Computed values

V2O2Se [I41md], at 4.5 GPa | GGA-PBEsol | magnetization M 0.00 μB per atom
CuAl2-type CrSb2 [I4/mcm], spins ferromagnetic | GGA-PBEsol | magnetization M 0.59 μB per atom [observed: CrSb2 (I4/mcm): saturation moment per atom = 0.4 μB (saturation moment)]
tetragonal SnEuO2Cl2 [P4mm] | GGA-PBE | magnetization M 1.08 μB per atom
rutile VO2 [P42/mnm], -2% uniaxial strain along [100] | GGA-PBEsol | magnetization M 0.33 μB per atom